First-principles data

PBE+D3(BJ) run on AsIn (P4/nmm) finished: volume = 23.4 Å³/atom [measured: AsIn (F-43m): volume = 27.79 Å³/atom (diffraction)]
PBE run on ordered In0.25Ga0.75As (Amm2) finished: volume = 25.2 Å³/atom
HSE06@PBE run on brownmillerite In2O5Sr2 (Ima2), under uniaxial strain of +1.6% in the [100] direction, other dimensions fixed finished: theoretical smallest direct gap = 2.222 eV
PBEsol run on Sn (P63/mmc) finished: density of states within about 0.2 eV of the Fermi level = 0.050 states/eV per atom, shear modulus (Hill average) = 22.41 GPa, Young's modulus (Hill average) = 57.13 GPa, elastic constant C11 = 74.73 GPa, elastic constant C12 = 29.65 GPa, elastic constant C13 = 22.29 GPa [measured: Sn (I41/amd): shear modulus = 20.8 GPa (polycrystal, rolled); Sn (β, I41/amd): Young's modulus = 50 GPa]
LAK run on Al2N3Sc (P3m1) finished: formation energy = -1.55 eV/atom
PBEsol run on C4CrMoW2 (Cm) finished: formation energy = -0.16 eV/atom
PBE run on ordered Ge0.5Si2.5N4 (Pm) (remark: doubtful: it includes the strain energy of another functional's geometry) finished: formation energy = -0.90 eV/atom
LDA run on CuGeSb2S5 (P3m1), +0.5% biaxial strain in the (0001) plane finished: volume = 19.5 Å³/atom
PET-OMat-S (machine-learned potential) run on Ag3CuCo2Sn2 (Amm2) finished: bulk modulus = 89 GPa
r2SCAN run on AuInAsCl (P3m1) (remark: doubtful) finished: mean Fermi velocity = 4.286 10⁵ m/s
HSE06 run on cubic AsGa finished: theoretical smallest direct gap = 1.144 eV [measured: band gap = 1.4 eV (cubic, 298 K)]
PBEsol run on TlBiMo2O6 (Pmm2) finished: volume = 12.9 Å³/atom
LDA run on HfO8Ti2W (Cm), uniaxial strain ε = +3% along [010] finished: theoretical band gap = 0.00 eV
PBE+U run on Cs2F6MnRb (I4/mmm) finished: formation energy = -2.99 eV/atom
PBE run on In2MgO6Zn2 (R3m) finished: electron effective mass = 0.18 m_e
PBEsol+U run on CdCl4Ni, two-dimensional crystal finished: largest spin moment on one atom = 1.729 μB
r2SCAN run on HfO2 (P42/nmc), +2% biaxial strain in the (001) plane finished: energy relative to the unstrained cell = 16.08 meV/atom, mean in-plane stress, positive in tension = 11.86 GPa
MS2 run on ordered In2S2.5Se0.5 (C2) finished: theoretical band gap = 0.51 eV
WC run on cubic CaTiO3 (Pm-3m) (remark: without LO-TO splitting) finished: highest zone-center phonon = 602 cm-1
PBE+U run on Co4CrO7Sr (Cmc21) finished: lattice constant a = 6.174 Å, lattice constant b = 10.42 Å, lattice constant c = 9.949 Å
r2SCAN run on LaGaO3 (I4/mcm) finished: theoretical smallest direct gap = 4.091 eV [measured: LaGaO3 (orthorhombic perovskite, Pnma): band gap = 4.4 eV]
PBE run on BaAl2SnO6 (R32) finished: theoretical band gap = 0.42 eV
PBE run on InSe, two-dimensional crystal, biaxial in-plane strain ε = +3% finished: lowest optical phonon at the zone centre (negative if imaginary) = 38.89 cm⁻¹
LDA run on Al2BSb3 (P3m1) (remark: doubtful) finished: density of states within about 0.2 eV of the Fermi level = 0.034 states/eV per atom
PBEsol run on thortveitite-type O7V2Zn2, uniaxial strain ε = -3.6% along [100] finished: volume = 11.9 Å³/atom [measured: unstrained O7V2Zn2 (C2/m): volume = 12.71 Å³/atom (diffraction)]
PBEsol run on GeHfO6Si (P2) finished: volume = 18.1 Å³/atom
PBEsol run on ordered Mg0.75Hg0.25Se (Pm) finished: hole mass (harmonic mean over directions) = 0.351 m_e
r2SCAN run on MnNi3 (P-6m2) finished: density of states within about 0.2 eV of the Fermi level = 0.903 states/eV per atom, mean Fermi velocity = 3.203 10⁵ m/s, spin polarisation near the Fermi level = -65.56 %, largest spin moment on one atom = 3.541 μB [measured: MnNi3 (alloy, Pm-3m): ordered moment = 3.2 μB (for Mn, Neutron diffraction)]
PET-MAD-S 1.6+D3(BJ) (machine-learned potential) run on ordered In0.25Ga0.75S (P3m1) finished: volume = 22.6 Å³/atom
SevenNet-l3i5 (machine-learned potential) run on Pb2SiO4 (I4/mmm) (remark: doubtful: the cell is unstable against strain in DFT) finished: elastic constant C11 = 138.5 GPa, elastic constant C12 = 70.21 GPa, elastic constant C13 = 34.33 GPa, elastic constant C33 = 45.35 GPa, elastic constant C44 = -31.16 GPa
MACE-MPA-0 (machine-learned potential) run on C3NbW2 (P-3m1) finished: lowest optical phonon at the zone centre (negative if imaginary) = -56.81 cm⁻¹
GW (G₀W₀@PBE) run on Be3ZnO4 (I-42m), +1.5% biaxial strain in the (001) plane finished: theoretical smallest direct gap = 6.771 eV